DFT results

Within r2SCAN meta-GGA, MoZr3N4 (P-6m2) is found to have an elastic constant C33 of 496.1 GPa, an elastic constant C44 of 101.4 GPa, a Poisson's ratio (Hill average) of 0.297, a longitudinal speed of sound in a polycrystal of 7.605 km/s, a transverse speed of sound in a polycrystal of 4.087 km/s and an elastic Debye temperature of 602.1 K.
Experimentally, In0.5Al0.5P (alloy, F-43m) has a smallest direct gap of 2.61 eV (film, 6e+17 carriers per cm³, p-type cladding layer in laser structure, photoreflectance). Within PBE0@PBE, ordered In0.5Al0.5P (P3m1) is found to have a computed smallest direct gap of 3.060 eV.
cubic rubidium sulphide (uniaxially strained by +0.75% along [001]) was studied in PET-MAD-S 1.6 (machine-learned potential), where its energy relative to the unstrained cell equals 0.166 meV/atom and its uniaxial stress, positive in tension equals 0.188 GPa.
Measurements on NaYO2 (C2/c) find a volume of 13.62 Å³/atom (diffraction). Within DFT (PBEsol), NaYO2 (R-3m) is found to have a volume of 14 Å³ per atom.